Simulation summary

With r2SCAN+rVV10, we obtain for Si2Se in Cmcm (at 2 GPa) a wavenumber of the lowest-lying optical phonon at the Brillouin zone centre (negative if imaginary) of 57.35 cm⁻¹.
With DFT (PBEsol), we obtain for intermetallic VAg3 in Pm-3m an average DOS within approximately ±0.2 eV of the Fermi level of 0.703 states/eV per atom, an average Fermi velocity of 3.575 10⁵ m/s, a spin polarization near the Fermi level of 30.54 % and a maximum atom-resolved spin moment of 2.753 μB.
Calculations on SnAs4Se7 in P-3m1 with TASK yield a calculated direct gap Eg,dir of 0.635 eV.
With SCAN+rVV10, we obtain for Sn2TiSe4Te2 in C2/m an average DOS within approximately ±0.2 eV of the Fermi level of 0.305 states/eV per atom.
Calculations on ordered Sn0.5Ge0.2Si0.3 in Imm2 with OFR2 (remark: doubtful: it includes the strain energy of another functional's geometry) yield a formation enthalpy of 0.12 eV/atom.
With hybrid DFT (HSE06), we obtain for Au2RuBr6 (gold ruthenium bromide) in R-3 (on the lattice of Ag2RuBr6) a net magnetic moment μ of 0.22 μB/atom.
Calculations on intermetallic Pd5Al in P4/mmm with hybrid DFT (HSE06) yield a calculated energy band gap of 0.00 eV.
With DFT (r2SCAN), we obtain for Co3PdC (cobalt palladium carbide) in Pm-3m a theoretical density of 8.905 g/cm^3, a mean NN distance of 2.060 Å, a lattice parameter a of 3.804 Å and a mean Co-site bond distance (CN = 2) of 1.902 Å.
With DFT (PBEsol), we obtain for Sr3Ga2SnSi in Imm2 (+2.25% shear strain between [001] and [100]) an average DOS within approximately ±0.2 eV of the Fermi level of 0.309 states/eV per atom, an E_strained − E_unstrained of 1.237 meV/atom and a shearing stress (τ) of 0.631 GPa.
Calculations on ordered In0.5Al1.5PBi in Cmm2 with PET-MAD-S 1.6 (machine-learned potential) (remark: without LO-TO splitting) yield a maximum zone-center phonon frequency (no LO-TO splitting) of 364 cm⁻¹.
With GAM, we obtain for intermetallic VPt3 in Pm-3m (remark: without LO-TO splitting) a maximum zone-center phonon frequency (no LO-TO splitting) of 207 cm⁻¹.
With MACE-MPA-0 (machine-learned potential), we obtain for chalcopyrite copper gallium disulfide in I-42d an atomic volume of 19.2 Å³ per atom. When CuGaS2 (I-42d) is measured, the volume is 18.72 Å³/atom (diffraction).